Calculated properties

monoclinic Au1 Ni3 Sn4 (C2/m, monoclinic) was studied in PBE, where its mean atomic volume equals 18.9 Å^3/atom. Within PBE+U, orthorhombic Ba2 Mn3 Na1 O6 (Fmmm, orthorhombic) is found to have a mean atomic volume of 15.3 Å^3/atom. trigonal ordered ZrW0.5Mo1.5N3 (P3m1, trigonal) (ε_biax = +1% in the (11-20) plane) was studied in r2SCAN, where its mean atomic volume equals 10.9 Å^3/atom. Within PBEsol, TaNb3P4 (C2) (+0.75% uniaxial strain along [100]) is found to have a mean atomic volume of 15.6 Å^3/atom. Within LDA, rhombohedral As2 Pb1 Si1 (R3m, rhombohedral) (ε_biax = +1.5% in the (0001) plane) is found to have a mean atomic volume of 28.8 Å^3/atom. tetragonal Ba1 N2 (I4/mmm, tetragonal) was studied in r2SCAN, where its mean atomic volume equals 18.4 Å^3/atom. Measurements on Ba1 N2 (C2/c) find a volume of 18.39 Å³/atom (295 K, diffraction). monoclinic Bi1 Hf2 Li1 O6 (C2/m, monoclinic) was studied in MACE-MPA-0+D3(BJ) (machine-learned potential), where its mean atomic volume equals 15.3 Å^3/atom. orthorhombic ordered PdSn0.5Ge0.5 (Pmn21, orthorhombic) (-3% uniaxial deformation along [100]) was studied in PET-OMat-S (machine-learned potential), where its mean atomic volume equals 18.1 Å^3/atom.